MACE-MPA-0 (machine-learned potential) gives Mn₃Co₃Ni₄ [P4mm, no. 99] (remark: without LO-TO splitting) a highest optical phonon frequency at Γ of 240 cm^-1.
PBE+D3 gives SnGeO₄ [Cmmm, no. 65] (remark: without LO-TO splitting) a highest optical phonon frequency at Γ of 739 cm^-1.
SevenNet-l3i5 (machine-learned potential) gives HfSiO₄ [F-43m, no. 216] (+2% biaxial strain in (001), no Poisson relaxation) (remark: without LO-TO splitting) a highest optical phonon frequency at Γ of 989 cm^-1. In the lab, unstrained HfSiO4 (I41/amd) shows a highest zone-centre phonon of 1018 cm⁻¹ (Raman spectroscopy).
PBEsol gives K₄ZnAs₂ [R-3m, no. 166] (remark: without LO-TO splitting) a highest optical phonon frequency at Γ of 324 cm^-1.